DFT results

Crystal  Symmetry  System  Functional  Remark  Result  experiment
FeCoGaAl  P4mm  Cd substituting for Ga, 1 in 8  GGA-PBE  doubtful  M_tot per cell 4.16 Bohr magnetons  -
hexagonal NbSi2(0001) surface  -  6.6 Å film  GGA-PBEsol  -  density of states within about 0.2 eV of the Fermi energy 0.901 states/eV per atom  -
monoclinic AlSc5N6  P2/m, no. 10  neutral N vacancy (V_N) (site 3 of 4), 24-atom cell, from the pure elements  r²SCAN  -  E_f 4.00 eV  -
α-quartz GeO2(0001) surface  -  7.6 Å film  optB88-vdW  -  ionization potential 8.47 eV  -
spinel In2MgO4  Fd-3m, no. 227  neutral H interstitial (H_i), 28-atom cell  HSE  -  calculated largest gap near E_F 2.919 eV; calculated HOMO-LUMO gap 0.000 eV  -
Ba2LaCu2TaO8  P4/mmm  neutral H interstitial, 28-atom cell, from the pure elements  GGA-PBE  doubtful: it includes the strain energy of another functional's geometry  E_f 3.24 eV  -
Zn  Fm-3m  (001) surface, 9.6 Å film  GGA-PBE  doubtful: it includes the strain energy of another functional's geometry  surface energy γ 0.78 J/m2  Zn (P63/mmc): mean surface energy = 0.83 J/m² (solid at melting point)
monoclinic ordered HfGe0.5Si1.5  C2, no. 5  -  GGA-PBEsol  -  formation enthalpy -0.58 eV per atom  -
AgCuPdSn  Pmn21  (100) surface, 9.0 Å film  MS2  doubtful: it includes the strain energy of another functional's geometry  surface energy γ 1.08 J/m2  -
Ru3Rh4  C2/m  (100) surface, 13.4 Å film  DFT-LDA  doubtful: it includes the strain energy of another functional's geometry  surface energy γ 3.37 J/m2  -
Ge3Si3N8  Imm2  neutral Si vacancy (4-fold site), 28-atom cell, from the pure elements  r²SCAN  doubtful: it includes the strain energy of another functional's geometry  E_f 9.09 eV  -
2H-TaS2  -  -  PBE+D3(BJ)  -  a-axis lattice constant 3.301 Å; lattice constant c 12.03 Å; D_calc 7.173 g/cm³; average nearest-neighbor distance 2.467 Å; average spacing between neighboring layers 6.013 Å  a = 3.315 Å (powder X-ray diffraction), density = 6.86 g/cm³ (hexagonal)